Calculated properties

PdK2H3 (P4/mmm, #123)
functional: r2SCAN+rVV10
net magnetization: 0.00 Bohr magnetons per atom

2H-SnS2, temperature: 600, doping: 20
functional: r2SCAN meta-GGA
electron conductivity effective mass m*c (n = 10²⁰ cm⁻³, T = 600 K): 0.52 m0
n-type Nv*K* at 600 K and a carrier density of 10²⁰ cm⁻³: 6.4
doping-optimised n-type power factor along the most favourable axis at 600 K for a 10 fs scattering time: 73.0 μW/(cm K²)
hole conductivity effective mass m*c (p = 10²⁰ cm⁻³, T = 600 K): 1.42 m0
p-type Fermi surface complexity factor Nv*K* at 10²⁰ cm⁻³ and 600 K: 5.5
p-type PF_max (best axis, 600 K, τ = 10 fs): 79.6 μW/(cm K²)

InPdNi4P (P4/mmm, #123)
functional: r2SCAN meta-GGA
theoretical bandgap energy: 0.00 eV

Cs2LiInBi2 (Ibam)
functional: r2SCAN+rVV10
average volume per atom: 38.1 Å^3/atom

YB2C2 (P4/mbm)
functional: isotropic Eliashberg theory in r2SCAN
isotropic Eliashberg Tc: 2.7 K
experimental value: superconducting temperature 1 K (by heat capacity, on a textured polycrystal)

petzite (AuAg3Te2)
functional: r2SCAN+rVV10 with independent particles and HSE06's gap
polarization anisotropy of the absorption onset: 0.00 eV

GaSi2As (I-42d, #122), temperature: 300
functional: Boltzmann equation in PET-OMAD (on a structure that the potential relaxed and DFT didn't)
average lattice thermal conductivity at 300 K from the Boltzmann transport equation with a machine-learned potential: 42.30 W/(m·K)
largest principal value of the lattice thermal conductivity tensor at 300 K (machine learning interatomic potential, phonon BTE): 44.90 W/(m·K)
phonon thermal conductivity κph in the direction where it is lowest, from the Boltzmann equation with an ML potential at 300 K: 37.1 W/(m·K)
anisotropy factor κ_lat(max)/κ_lat(min) at T = 300 K from the BTE with MLIP force constants: 1.21
Tr(κL)/3 of the isotope-pure crystal at 300 K from the phonon Boltzmann equation with an ML interatomic potential: 43.80 W/(m·K)
average phonon linewidth-to-frequency ratio at 300 K from the Boltzmann transport equation with a machine-learned interatomic potential: 0.3 %

CdSrSi (P4/nmm, #129)
functional: rev-vdW-DF2
E_form: -0.35 eV atom⁻¹

Ba2K3Sb3 (I-42m, #121)
functional: r2SCAN+rVV10
E_form: -0.88 eV atom⁻¹

ZrSc2SrS6 (P-31m, #162)
functional: r2SCAN meta-GGA
ρ_calc: 2.97 g/cm3
decomposition energy ΔEd (compound minus competing phases): 18 meV/atom
cohesive energy of the solid: 5.47 eV atom⁻¹

BiSbO2I2 (Pmma, #51)
functional: r2SCAN+D4
E_form: -1.01 eV atom⁻¹

RbI2O5F (Pc, #7)
functional: r2SCAN meta-GGA
high-frequency relative permittivity: 3.12